DFT results

At the r2SCAN meta-GGA level, CsCr₅S₈ (cesium chromium sulfide) (C2/m) shows a max. atomic-sphere spin moment ms of 2.75 Bohr magnetons.

At the r2SCAN+U level, CaCuO₂ (calcium copper oxide) (Cmcm) shows a max. atomic-sphere spin moment ms of 0.59 Bohr magnetons. When CaCuO2 (P4/mmm) is measured, the ordered moment is 0.51 μB (for Cu).

According to r2SCAN meta-GGA, Li3Sc2PaS6 (C2/m) has a max. atomic-sphere spin moment ms of 0.92 Bohr magnetons.

According to r2SCAN+U+rVV10, Ga₂MnBr₆Cl₂ (C2/m) has a max. atomic-sphere spin moment ms of 4.51 Bohr magnetons.

According to r2SCAN+U, Fe₂O₅Te (P2₁/c) has a max. atomic-sphere spin moment ms of 3.95 Bohr magnetons and an energy difference E_non-AM − EAM between the most stable non-altermagnetic and altermagnetic orders of -31 meV per magnetic atom.

At the r2SCAN meta-GGA level, Ba₂AgRuO₆ (barium silver ruthenium oxide) (Pmmn) shows a max. atomic-sphere spin moment ms of 0.85 Bohr magnetons.

According to r2SCAN meta-GGA, LaSc₂Ga intermetallic (P4/mmm) has a max. atomic-sphere spin moment ms of 0.28 Bohr magnetons.

According to r2SCAN meta-GGA, Sc4Mn2In3C3 (C2/c) has a max. atomic-sphere spin moment ms of 2.99 Bohr magnetons and an energy difference E_non-AM − EAM between the most stable non-altermagnetic and altermagnetic orders of -260 meV per magnetic atom.

At the r2SCAN+U level, MgMn₂O₄ (magnesium manganese oxide) (Imma) shows a max. atomic-sphere spin moment ms of 3.92 Bohr magnetons and an energy difference E_non-AM − EAM between the most stable non-altermagnetic and altermagnetic orders of -25 meV per magnetic atom.

At the r2SCAN meta-GGA level, Co₂TiIn intermetallic (P4/mmm) shows a max. atomic-sphere spin moment ms of 1.30 Bohr magnetons.

According to r2SCAN+rVV10, K₂VAs₂ (potassium vanadium arsenide) (Ibam) has a max. atomic-sphere spin moment ms of 1.34 Bohr magnetons.

At the r2SCAN+U level, Zn₂TiWO₆ (zinc titanium tungsten oxide) (R3) shows a max. atomic-sphere spin moment ms of 0.92 Bohr magnetons.

According to r2SCAN meta-GGA, CrLa₂O₂Se₂ (P1̄) has a max. atomic-sphere spin moment ms of 2.99 Bohr magnetons.

At the r2SCAN meta-GGA level, Zr2Mo3Mn (R-3m) shows a max. atomic-sphere spin moment ms of 3.08 Bohr magnetons.

At the r2SCAN meta-GGA level, Ti2MnIr2AgGa2 (P-4m2) shows a max. atomic-sphere spin moment ms of 3.51 Bohr magnetons.

At the r2SCAN meta-GGA level, ZnPtIrO₆ (zinc platinum iridium oxide) (P3̄1c) shows a max. atomic-sphere spin moment ms of 0.96 Bohr magnetons.

At the r2SCAN+U level, Mn₂O₃Br (Pnma) shows a max. atomic-sphere spin moment ms of 3.39 Bohr magnetons, a mean spin-splitting energy over the uppermost 1 eV of the occupied bands of 0.019 eV, a mean spin splitting ⟨ΔEs⟩ of the empty bands (lowest 1 eV) of 0.024 eV and an energy difference E_non-AM − EAM between the most stable non-altermagnetic and altermagnetic orders of 6.6 meV per magnetic atom.

According to r2SCAN meta-GGA, MnRuIrGe (F-43m) has a max. atomic-sphere spin moment ms of 3.68 Bohr magnetons.

According to r2SCAN+U, NaVH₂P₂O₈ (C2/c) has a max. atomic-sphere spin moment ms of 1.55 Bohr magnetons.

According to r2SCAN meta-GGA, CrPd₅Zn₂ intermetallic (Pbam) has a max. atomic-sphere spin moment ms of 3.23 Bohr magnetons and an energy difference E_non-AM − EAM between the most stable non-altermagnetic and altermagnetic orders of -32 meV per magnetic atom.

At the r2SCAN+U level, FeScO3 (P63/mmc) shows a max. atomic-sphere spin moment ms of 3.81 Bohr magnetons. When FeScO3 (R3c) is measured, the ordered moment is 3.71 μB (for Fe, roughly, at 5 K).

At the r2SCAN+rVV10 level, BaMnZnP (barium manganese zinc phosphide) (P4/nmm) shows a max. atomic-sphere spin moment ms of 3.59 Bohr magnetons.

According to r2SCAN meta-GGA, Sc₂MnIr₃Si₄ (scandium manganese iridium silicide) (P4̄m2) has a max. atomic-sphere spin moment ms of 3.17 Bohr magnetons.

According to r2SCAN meta-GGA, CoRh5Ir4 (P4/mmm) has a max. atomic-sphere spin moment ms of 2.19 Bohr magnetons.